Computed values

formula & symmetry & case & method & remark & result & observed \\
\hline
CaMnOS & Cmc2₁ & Mnᵢ⁰ defect, periodic cell with 32 atoms & DD-r2SCANH & not the ground state & computed widest gap near the Fermi level 1.444 eV; computed gap between filled and empty levels 1.444 eV; net spin moment of the cell 43 μB; largest spin moment on one atom 4.212 μB & - \\
ordered In₀.₅Ga₀.₅N & Pm & - & DFT-r2SCAN & - & computed widest gap near the Fermi level 0.538 eV; computed gap between filled and empty levels 0.538 eV & In0.5Ga0.5N (alloy, wurtzite, P63mc): band gap 1.75 eV (film, 295 K, optical absorption) \\
YVO4 & I41/amd & Sc substituting for V, 1 in 6 & DD-r2SCANH & - & computed widest gap near the Fermi level 2.986 eV; computed gap between filled and empty levels 0.000 eV; net spin moment of the cell 2 μB; largest spin moment on one atom 0.454 μB & undoped YVO4 (zircon, I41/amd): band gap 3.8 eV (single crystal, optical absorption and reflectance) \\
Ba₂CaS₃ & P-3m1 & Cs_Ba defect, 1 in every 8 substituted & DFT-HSE06 & - & computed widest gap near the Fermi level 3.096 eV; computed gap between filled and empty levels 0.000 eV & - \\
hexagonal gallium telluride & P6₃/mmc & Ag_Ga defect, 1 in every 16 substituted & sX-LDA & - & computed widest gap near the Fermi level 0.219 eV & GaTe (P63/mmc): smallest direct gap 1.45 eV (film, optical transmission) \\
AtCl₅La₂ & Pm & V_Cl⁰ defect (site 1 of 5), periodic cell with 32 atoms & DD-RSH-CAM & - & computed widest gap near the Fermi level 3.056 eV; computed gap between filled and empty levels 1.864 eV; net spin moment of the cell 1 μB; largest spin moment on one atom 0.151 μB & - \\
Na3CrH6 & R-3 & Cd substituting for Cr, 1 in 7 & DFT-HSE06 & - & computed widest gap near the Fermi level 2.748 eV; computed gap between filled and empty levels 0.000 eV; net spin moment of the cell 17 μB; largest spin moment on one atom 2.358 μB & - \\
BeSe₂Zn & P-4m2 & - & HISS & - & computed widest gap near the Fermi level 3.884 eV; computed gap between filled and empty levels 3.884 eV & - \\
BrLuS & Pmmn & - & HSE06+D3(BJ) & - & computed widest gap near the Fermi level 3.819 eV; computed gap between filled and empty levels 3.819 eV & - \\
In₂P₂Ra & P6₃/mmc & Pᵢ⁰ defect, periodic cell with 30 atoms & DFT-HSE06 & - & computed widest gap near the Fermi level 0.266 eV; computed gap between filled and empty levels 0.000 eV; net spin moment of the cell 1 μB; largest spin moment on one atom 0.228 μB & - \\
Al₆BGaN₈ & F-43m & Gaᵢ⁰ defect, periodic cell with 32 atoms & DFT-HSE06 & - & computed widest gap near the Fermi level 2.857 eV; computed gap between filled and empty levels 0.000 eV & - \\
Ge₄Se₄SnTe & Cm & V_Ge⁰ defect (site 3 of 4), periodic cell with 30 atoms & DFT-r2SCAN & - & computed widest gap near the Fermi level 0.379 eV; computed gap between filled and empty levels 0.000 eV & - \\